r2SCAN meta-GGA run on D023 MnPd3 (I4/mmm), -2% biaxial strain in the (100) plane finished: atomic volume = 14.8 Å³/atom [lab value: unstrained MnPd3 (I4/mmm): volume 14.83 Å³/atom (diffraction)]
AM05 run on Al1 Ca1 Ga1 Pd5 (I4mm, No. 107) finished: near-Fermi-level density of states (DOS, window half-width ≈ 0.2 eV) = 0.362 states/eV per atom
r2SCAN meta-GGA run on Au3 Ca2 O6 Ru1 (C2/m, No. 12) finished: near-Fermi-level density of states (DOS, window half-width ≈ 0.4 eV) = 0.254 states/eV per atom, spin polarization P close to the Fermi level = -11.71 %, largest atomic spin magnetic moment = 1.987 μ_B
r2SCAN meta-GGA run on C4H6O2 (Fdd2), at 4 GPa (remark: doubtful) finished: reciprocal of the direction-averaged inverse hole effective mass = 3.494 m_0